| crystal | symmetry | system | functional | remark | result | experimental value |
|---|---|---|---|---|---|---|
| SrSi2 | P-3m1 | - | PET-OMAD-S (machine-learned potential) | - | arithmetic mean of the Voigt and Reuss shear moduli 31.32 GPa; polycrystalline Young's modulus (Hill) 78.97 GPa; elastic stiffness c11 117.2 GPa; elastic stiffness c12 48.75 GPa; elastic stiffness c13 34.57 GPa; elastic stiffness c33 59.66 GPa | - |
| Co6Al2C | P4/mmm | - | GGA-PBEsol | - | formation energy -0.26 eV per atom | - |
| Nb3WO8 | Cmmm | biaxial ε∥ = +0.75%, (100) plane | CHGNet 0.3.0 (machine-learned potential) | doubtful: it relaxed to a cell whose proportions differ from the given one's by over 8% | V/N 12.6 Å³/atom | - |
| wurtzite HgTe | - | biaxial ε∥ = +1.5%, (11-20) plane | PET-MAD-S 1.6+D3(BJ) (machine-learned potential) | - | V/N 35.4 Å³/atom | unstrained HgTe (F-43m): volume 33.70 Å³/atom (diffraction) |
| BaSrCdO3 | Imm2 | - | GGA-PBEsol | - | calculated band gap Eg 0.69 eV | - |
| Hf3P2S3 | P-62m | -1.5% biaxial strain in the (0001) plane | GGA-PBEsol | - | electronic DOS in a window of about ±0.2 eV centered on the Fermi energy 0.174 states/eV per atom | - |
| Sc2O2S | P63/mmc | +1% strain applied along the [1-100] axis | GGA-PBE | - | harmonic average of the effective mass of holes over crystal directions 0.843 m₀ | - |
| SnSi2 | P6/mmm | - | GFN1-xTB (tight binding) | doubtful: it relaxed to a cell whose proportions differ from the given one's by over 8% | V/N 17.1 Å³/atom | - |
| cubic ScPb2TaO6 | - | - | GGA-PBEsol | - | calculated band gap Eg 2.50 eV | - |
| CrF2 | P21/c | biaxial ε∥ = +1.2%, (100) plane | r2SCAN+rVV10 | - | largest local spin magnetic moment μ_spin 3.097 Bohr magnetons; elastic strain energy 0.990 meV/atom; average of the two in-plane principal stresses (tension taken as positive) 1.039 GPa | unstrained CrF2 (distorted rutile, P21/c): ordered moment 3.96 μB (for Cr) |
| YScGa2N4 | R-3m | - | GGA-PBEsol | - | electron band mass 0.30 m₀ | - |
| Zn3Sc2O6 | R3m | - | r²SCAN | - | calculated lowest direct bandgap 2.511 eV | - |